Computed values

[r2SCAN meta-GGA] Ca₂PoTe (#123): frequency of the highest optical mode at Γ in the computed cell = 164.9 1/cm, energy relative to the composition-weighted average of CaPo and CaTe in their Fm3̄m forms = 5.534 meV atom⁻¹
[r2SCAN meta-GGA] La6GaFeO2 (Fm-3m) (remark: not the ground state): cell volume per atom = 25.3 A^3/atom
[r²SCAN+D3(BJ)-ATM] RbBa₂O₆At (#148): ΔH_f = -1.83 eV atom⁻¹
[HSEsol] Ti₃Sn (#221), +1% [111] uniaxial strain, lateral dimensions fixed: density of electronic states g(E) within roughly 0.2 eV on either side of the Fermi level = 0.826 states/eV per atom, E(ε) − E(0) = 1.507 meV atom⁻¹, axial stress under uniaxial loading (tensile positive) = 2.683 GPa
[HSE06 hybrid DFT] CaZnF5 (C2/c): ΔH_f = -2.60 eV atom⁻¹
[DFT-LDA] β-ZrSi (#63): lowest q = 0 optical phonon frequency ν_opt (minus sign if imaginary) = 162.3 1/cm
[DFT (PBEsol)] Li5AgSb2O8 (P-4): θ_D from the mean sound velocity = 270.9 K
[PET-MAD-S 1.6 (machine-learned potential)] Cd₃HgZn₃Se₇ (#160): lowest q = 0 optical phonon frequency ν_opt (minus sign if imaginary) = 18.57 1/cm, orientation-averaged phonon thermal conductivity at room temperature = 1.415 W/m-K, lattice thermal conductivity perpendicular to the c axis at room temperature = 1.752 W/m-K, lattice thermal conductivity in the c direction at room temperature = 0.741 W/m-K, directionally averaged lattice thermal conductivity at room temperature without isotope scattering = 1.445 W/m-K
[HSE06 hybrid DFT] ordered Cd₀.₇₅Mg₀.₂₅Se₀.₂₅Te₀.₇₅ (#160): calculated E_g^dir = 1.345 eV
[DFT (PBEsol)] Li₂RhGa (#216): λ_ep = 0.290, electron mean free path at room temperature = 12.45 nm
[AK13] hexagonal Li₃P: calculated bandgap = 2.17 eV
[HSE06 hybrid DFT] CsCl-type NiMn, +1.5% [001] uniaxial strain: cell volume per atom = 13.0 A^3/atom; vs experiment: unstrained NiMn (Pm-3m): volume = 13.23 Å³/atom (diffraction)
[PET-OMat-S (machine-learned potential)] Mg₂AsH (#166) (remark: doubtful: the cell is unstable against strain in DFT): second-order elastic constant C11 = 79.71 GPa, second-order elastic constant C12 = 67.19 GPa, second-order elastic constant C13 = 47.45 GPa, second-order elastic constant C33 = 48.16 GPa, second-order elastic constant C44 = 50.26 GPa
[DFT (PBEsol)] TaRh₃ (#194), keeping the WRh₃ lattice: density of electronic states g(E) within roughly 0.2 eV on either side of the Fermi level = 0.625 states/eV per atom
[r2SCAN meta-GGA] ordered Sc₀.₂In₀.₄Ga₀.₄N (#160) (remark: without LO-TO splitting): ω_max(Γ) = 702 1/cm
[DFT (PBEsol)] GaAl₂As₃ (#119): cell volume per atom = 23.0 A^3/atom